Calculated properties

We ran r²SCAN on Be<sub>2</sub>Te<sub>3</sub>Zn (Imm2, orthorhombic) and found that its atomic volume is 24.5 Å^3/atom.
We ran r²SCAN on As<sub>2</sub>Mn<sub>3</sub> (Ibam, orthorhombic) and found that its atomic volume is 20.8 Å^3/atom.
We ran r2SCANh on TlCuO (Pnma) and found that its atomic volume is 20.0 Å^3/atom.
When Al<sub>2</sub>P<sub>4</sub>Sr<sub>3</sub> (C2/c, monoclinic) is calculated with r2SCAN+rVV10, the atomic volume is 24.7 Å^3/atom.
When Ba<sub>13</sub>GeO<sub>14</sub> (P2<sub>1</sub>/m, monoclinic) is calculated with r²SCAN, the atomic volume is 21.2 Å^3/atom.
When H<sub>2</sub>N<sub>6</sub>Zr<sub>7</sub> (R-3m, rhombohedral) is calculated with r²SCAN, the atomic volume is 11.4 Å^3/atom.
We ran r2SCAN+rVV10 on Ca<sub>2</sub>O<sub>9</sub>Sr<sub>6</sub>Y (R-3, rhombohedral) and found that its atomic volume is 15.7 Å^3/atom.
We ran HSE06 on MoBO3 (No. 176) and found that its atomic volume is 11.6 Å^3/atom.
We ran r²SCAN on Li<sub>2</sub>Rh (R32, rhombohedral) and found that its atomic volume is 13.1 Å^3/atom.
When Li2Sc2MgTi2B12 (R3m) is calculated with r²SCAN, the atomic volume is 9.9 Å^3/atom.
When BiInS<sub>2</sub> (P-3m1, trigonal) is calculated with optB86b-vdW, the atomic volume is 26.6 Å^3/atom.
We ran PBEsol on Ge<sub>2</sub>Tc<sub>5</sub>W<sub>2</sub> (I4/mmm, tetragonal) and found that its atomic volume is 14.3 Å^3/atom.
We ran r2SCAN+rVV10 on AlInSe<sub>3</sub> (R3m, rhombohedral) and found that its atomic volume is 25.4 Å^3/atom.
When CsF<sub>3</sub>Zn (P6<sub>3</sub>/mmc, hexagonal) is calculated with r²SCAN, the atomic volume is 15.6 Å^3/atom.
When Al<sub>2</sub>B<sub>2</sub>O (R-3m, rhombohedral) is calculated with PBEsol, the atomic volume is 9.4 Å^3/atom.
We ran r²SCAN on Ir<sub>2</sub>O<sub>6</sub>Sc (P-31m, trigonal) and found that its atomic volume is 11.3 Å^3/atom.
We ran r²SCAN on Ca3YB8O15N (P63) and found that its atomic volume is 8.9 Å^3/atom.
When Cu<sub>3</sub>MoO<sub>6</sub> (P1, triclinic) is calculated with r2SCAN+U, the atomic volume is 11.0 Å^3/atom.
When AgAuZn2 (Fm-3m) is calculated with r²SCAN, the atomic volume is 15.5 Å^3/atom. Experiment gives it a volume of 15.60 Å³/atom (diffraction).
We ran r²SCAN on S<sub>8</sub>ScY<sub>6</sub> (Fm-3m, cubic) and found that its atomic volume is 22.1 Å^3/atom.
When LiNbRhTl (F-43m) is calculated with r²SCAN, the atomic volume is 16.1 Å^3/atom.
We ran HSE06+D3 on RaS<sub>2</sub>SeSn (Pnma, orthorhombic) and found that its atomic volume is 25.6 Å^3/atom.
We ran r²SCAN on PdSeSi (Pca2<sub>1</sub>, orthorhombic) and found that its atomic volume is 17.9 Å^3/atom.
When Ag<sub>2</sub>GeMgTe<sub>4</sub> (I-4, tetragonal) is calculated with HSE06, the atomic volume is 32.1 Å^3/atom.
When BaCdGeS<sub>4</sub> (Fdd2, orthorhombic) is calculated with r2SCAN+rVV10, the atomic volume is 26.4 Å^3/atom.
When Rb2Si4O9 (P-1) is calculated with r²SCAN, the atomic volume is 18.8 Å^3/atom.
We ran r²SCAN on Ba<sub>2</sub>BiCdO<sub>6</sub> (I4/m, tetragonal) and found that its atomic volume is 15.4 Å^3/atom.
When Cu<sub>2</sub>Gd<sub>2</sub>O<sub>10</sub>Sm<sub>2</sub>Ti (P2<sub>1</sub>, monoclinic) is calculated with r2SCAN+U, the atomic volume is 12.4 Å^3/atom.
We ran r²SCAN on Ga<sub>9</sub>Rh<sub>2</sub>Sc (I4/m, tetragonal) and found that its atomic volume is 17.3 Å^3/atom.
When AlBiLaO<sub>4</sub>Sr<sub>2</sub> (P4/nmm, tetragonal) is calculated with r²SCAN, the atomic volume is 17.9 Å^3/atom.
We ran r²SCAN on Sc3ZnAl7Ge (Cmcm) and found that its atomic volume is 17.1 Å^3/atom.
We ran r²SCAN on O<sub>3</sub>PtZn (R-3, rhombohedral) and found that its atomic volume is 10.8 Å^3/atom.